First-principles data

According to PET-OMAD-S (machine-learned potential), TaNbC (space group #156) (-3% uniaxial strain along [0001]) has an average volume per atom of 13.5 Å^3/atom.
According to PBEsol, zinc-blende GaP (space group F-43m) (+2% biaxial strain in the (110) plane) has an effective mass of electrons of 0.19 m_e. Experimentally, GaP (F-43m) has an electron mass of 0.25 m_e (n-type, cyclotron mass, B along [100], pulsed-field cyclotron resonance).
According to PET-OMat-S+D3(BJ) (machine-learned potential), SrGaGeH (space group #156) (-2% biaxial strain in the (10-10) plane) has a strain energy of 5.328 meV per atom and an average in-plane stress (tensile positive) of -2.382 GPa.
According to HSE06@PBE, HfZr3O8 (space group C222) has a computed direct band gap of 6.098 eV.
At the LDA level, Ru2Co (space group #15) (on the lattice of Ru2Rh) shows a computed band gap Eg of 0.00 eV.
At the PBEsol level, Ti5C2N3 (space group #139) shows an E_form of -1.56 eV atom⁻¹.
At the PBEsol level, MnP-type NiSi (space group Pnma) shows a lattice constant a of 5.082 angstrom, a length of lattice vector b of 3.376 angstrom, a c-axis length of 5.506 angstrom, a theoretical density of 6.103 g cm⁻³, a mean nearest-neighbour (NN) spacing of 2.264 angstrom and a minimum first-shell coordination distance d_min of Si of 2.264 angstrom. As measured, it has a = 5.186, b = 3.331, c = 5.625 Å (powder X-ray diffraction, on the paper's own axes) and a density of 5.86 g/cm³ (B31 (MnP type)).
According to LAK, ThIrAl (space group P-62m) (on the lattice of ThIrGa) has a DOS near EF (about ±0.2 eV) of 0.571 states/eV per atom.
According to SevenNet-0+D3(BJ) (machine-learned potential), HfZrGe2O8 (space group #119) has an average volume per atom of 11.9 Å^3/atom.
According to PBEsol, RbKAs2F12 (space group P-1) (on the lattice of CsKAs2F12) has an effective mass of electrons of 0.89 m_e.
According to GFN1-xTB (tight binding), Ge5Si7 (space group #8) (remark: doubtful: the gap is so narrow that the bands may be inverted) has a directionally averaged hole effective mass (harmonic mean) of 0.239 m_e.
At the PBEsol level, fluorite-type PtGa2 (space group Fm-3m) shows a DOS near EF (about ±0.2 eV) of 0.378 states/eV per atom, an average vF of 10.69 10⁵ m/s, a polycrystalline shear modulus in the Voigt-Reuss-Hill approximation of 23.66 GPa, a VRH Young's modulus of 66.99 GPa, an elastic modulus C11 of 155.3 GPa and an elastic modulus C12 of 121.5 GPa.